DFT results

| crystal | symmetry | functional | result | experiment |
|---|---|---|---|---|
| α-Li3N | - | DFT (r2SCAN) | calculated minimum direct band gap 1.59 eV | - |
| AgCuGeSe3 | Cc | hybrid DFT (HSE06) | calculated minimum direct band gap 0.45 eV | - |
| TlSbTeSe | R3m | DFT (r2SCAN) | calculated minimum direct band gap 0.28 eV | - |
| Y2MoO6 | C2/c | hybrid DFT (HSE06) | calculated minimum direct band gap 3.44 eV | - |
| monoclinic SrLaO2(O2) | #8 | hybrid DFT (HSE06) | calculated minimum direct band gap 2.08 eV | - |
| cubic lanthanum gold arsenide La3Au3As4 | #220 | hybrid DFT (HSE06) | calculated minimum direct band gap 1.19 eV; calculated Eg (with SOC) 1.05 eV | - |
| orthorhombic indium titanium oxide In2TiO5 | #62 | r²SCANh | calculated minimum direct band gap 3.64 eV; calculated Eg (with SOC) 3.61 eV; ρ 6.30 g/cc; energy above the lowest-energy combination of other phases 0 meV/atom | density = 6.25 g/cm³ (measured density) |
| Zr2Ta2O9 | Pm | hybrid DFT (HSE06) | calculated minimum direct band gap 4.64 eV; ρ 6.28 g/cc | - |
| Si3O6S | Cmm2 | hybrid DFT (HSE06) | calculated minimum direct band gap 1.80 eV | - |
| rhombohedral NaYCd2Te2Se2 | #166 | r²SCAN+rVV10 | calculated minimum direct band gap 1.93 eV | - |
| hexagonal chromium nitride CrN2 | #194 | hybrid DFT (HSE06) | calculated minimum direct band gap 0.72 eV | - |
| tetragonal Al2CO | #122 | hybrid DFT (HSE06) | calculated minimum direct band gap 3.26 eV; ρ 3.06 g/cc; energy above the lowest-energy combination of other phases 114 meV/atom | Al2CO (wurtzite, P63mc): density = 3.09 g/cm³ (X-ray density) |
| orthorhombic copper palladium chloride CuPdCl4 | #55 | hybrid DFT (HSE06) | calculated minimum direct band gap 2.59 eV | - |
| hexagonal silver copper gallium oxide AgCuGa2O4 | #187 | hybrid DFT (HSE06) | calculated minimum direct band gap 3.01 eV; calculated Eg (with SOC) 1.63 eV | - |
| trigonal PtSn3Se4S4 | #164 | hybrid DFT (HSE06) | calculated minimum direct band gap 1.71 eV | - |
| galena (PbS) | - | hybrid DFT (HSE06) | calculated minimum direct band gap 0.84 eV | smallest direct gap = 0.41 eV (rocksalt, 300 K) |
| orthorhombic barium strontium lead telluride Ba2SrPbTe4 | #51 | hybrid DFT (HSE06) | calculated minimum direct band gap 2.21 eV | - |
| rhombohedral Cs3KBa3Zn4Sn4Te17 | #160 | hybrid DFT (HSE06) | calculated minimum direct band gap 1.25 eV | - |
| orthorhombic thallium niobium oxide Tl2Nb2O7 | #46 | DFT (r2SCAN) | calculated minimum direct band gap 0.55 eV | - |
| tetragonal ordered Ga0.5Al0.5Sb0.75As0.25 | #115 | r²SCANh | calculated minimum direct band gap 1.13 eV; calculated Eg (with SOC) 0.92 eV; ρ 4.83 g/cc; energy above the lowest-energy combination of other phases 27 meV/atom | - |
| Sr2EuMgSi2O8 | P-1 | hybrid DFT (HSE06) | calculated minimum direct band gap 2.97 eV | - |
| cubic Na-Sr-Bi compound Na4SrBi2 | #227 | HSE06+D3 | calculated minimum direct band gap 0.87 eV; ρ 4.88 g/cc; energy above the lowest-energy combination of other phases 69 meV/atom | - |
| Li3InP2 | Cmce | hybrid DFT (HSE06) | calculated minimum direct band gap 1.92 eV; calculated Eg (with SOC) 1.90 eV; ρ 3.03 g/cc; energy above the lowest-energy combination of other phases 9 meV/atom | Li3InP2 (I41/acd): band gap = 1.99 eV (powder, UV-Vis reflectance) |
| monoclinic YBeSiN3 | #9 | hybrid DFT (HSE06) | calculated minimum direct band gap 3.09 eV; calculated Eg (with SOC) 2.83 eV | - |
| tetragonal chalcocite (Cu2S) | - | hybrid DFT (HSE06) | calculated minimum direct band gap 1.57 eV; ρ 5.83 g/cc; energy above the lowest-energy combination of other phases 20 meV/atom | density = 5.93 g/cm³ (tetragonal, quenched high-pressure form, specific gravity); Cu2S (monoclinic low chalcocite, P21/c): smallest direct gap = 1.47 eV (nanostructure, film, UV-visible reflectance) |
| Ba9AgCd4Sb9 | Pmc21 | hybrid DFT (HSE06) | calculated minimum direct band gap 0.50 eV | - |
| orthorhombic NaSiB6 | #64 | DFT (r2SCAN) | calculated minimum direct band gap 2.62 eV | - |
| cubic barium mercury silicide Ba2HgSi | #225 | hybrid DFT (HSE06) | calculated minimum direct band gap 0.40 eV | - |
| orthorhombic Sr2AgInP2H2 | #49 | hybrid DFT (HSE06) | calculated minimum direct band gap 1.91 eV | - |
| monoclinic Ag2HgSnTe3S | #8 | hybrid DFT (HSE06) | calculated minimum direct band gap 0.56 eV | - |
| orthorhombic CsBaAsSe4 | #62 | hybrid DFT (HSE06) | calculated minimum direct band gap 1.14 eV | - |
| orthorhombic ordered BeGe0.5Si0.5N2 | #20 | hybrid DFT (HSE06) | calculated minimum direct band gap 5.86 eV; calculated Eg (with SOC) 5.86 eV | - |